LuBiC₃N₆ [R3, no. 146] (+1% biaxial strain in the (0001) plane) was studied in r2SCAN, where its calculated smallest direct gap equals 3.307 eV.

Ga₄AlBAs₆ [P3m1, no. 156] (on the lattice of Ga4AlBP6) was studied in GW (G0W0 from HSE06), where its calculated smallest direct gap equals 1.227 eV.

C₇H₉NO₂S [P1, no. 1] was studied in DD-r2SCANH, where its calculated smallest direct gap equals 6.981 eV.

Within HSE06, Li₂TlGaSe₄ [I4̄2m, no. 121] (+4.5% shear strain between [001] and [110]) is found to have a calculated smallest direct gap of 1.541 eV, a hole mass (harmonic mean over directions) of 0.414 m_e, an energy relative to the unstrained cell of 3.049 meV/atom and a shear stress of 0.868 GPa.

C₂₀H₁₄N₄ [P1̄, no. 2] (at 1.5 GPa) was studied in GW (G0W0 from r2SCAN), where its calculated smallest direct gap equals 3.721 eV.

Within PBEsol+D3(BJ), Ca4SbBr5 [C2/m] (+3% uniaxial strain along [010]) is found to have a calculated smallest direct gap of 1.774 eV.

Na2TlPSe4 [I-42m] was studied in DSH, where its calculated smallest direct gap equals 3.340 eV.

SrCu3InSe4 [Ama2] (on the lattice of SrCu3InS4) was studied in HSE06, where its calculated smallest direct gap equals 2.051 eV.

rhombohedral YOF was studied in HSE06+D3(BJ), where its calculated smallest direct gap equals 6.603 eV. Measurements on YOF (R-3m) find a band gap of 7.2 eV (powder).

Sr₂Ca₂AsBiO [I4mm, no. 107] (+1.5% biaxial strain in the (110) plane) was studied in r2SCAN, where its calculated smallest direct gap equals 1.346 eV.

Within r2SCAN+rVV10, ZrSn₃Se₈ [P3̄m1, no. 164] is found to have a calculated smallest direct gap of 0.593 eV.

bromoform (CHBr3) [P63] (at 4 GPa) was studied in r2SCAN, where its calculated smallest direct gap equals 3.769 eV.

C₂₈H₂₂O₂S₄ [P2₁/c, no. 14] (at 1 GPa) was studied in r2SCAN+D3(BJ), where its calculated smallest direct gap equals 1.361 eV.

Within HSE06+D3, TiSn2S3Se3 [R3] is found to have a calculated smallest direct gap of 1.277 eV.

Within HSE06, 2H-WTe2 [P63/mmc] (-1.5% uniaxial strain along [11-20]) is found to have a calculated smallest direct gap of 1.497 eV and a median energy of the optical transitions of 4.174 eV.

Within r2SCAN, Ga₂SiGeO₆ [P31m, no. 157] is found to have a calculated smallest direct gap of 3.797 eV.

YF₃ [Pmmn, no. 59] was studied in DD-r2SCANH, where its calculated smallest direct gap equals 11.57 eV.

Within GW (G0W0 from HSE06), SiC₂N₄ [Pn3̄m, no. 224] (+2.4% biaxial strain in the (111) plane) is found to have a calculated smallest direct gap of 6.984 eV and a median energy of the optical transitions of 10.35 eV.

Within evGW0@r2SCAN, La₂SiBr₂ [P3̄m1, no. 164] is found to have a calculated smallest direct gap of 0.805 eV.

Within LDA, Sc₂BiSbS₆ [Cm, no. 8] (on the lattice of Sc2BiSbSe6) is found to have a calculated smallest direct gap of 1.429 eV.

Within HSE06, Pb₂ZnGe₂O₇ [P4̄2₁m, no. 113] (on the lattice of Ca2ZnGe2O7) is found to have a calculated smallest direct gap of 3.219 eV.

PbMgSe₂ [Pmmn, no. 59] was studied in HSE12s, where its calculated smallest direct gap equals 1.928 eV.

Within HSE06+D3(BJ), C₄H₁₁NO₂Te [Pmn2₁, no. 31] is found to have a calculated smallest direct gap of 4.046 eV and a hole mass (harmonic mean over directions) of 1.464 m_e.

Ga2S3 [Cm] (+1.6% uniaxial strain along [001]) was studied in LMBJ, where its calculated smallest direct gap equals 2.611 eV. In the lab, unstrained Ga2S3 (monoclinic, Cc) shows a band gap of 3.05 eV (single crystal, 300 K, thermoreflectance).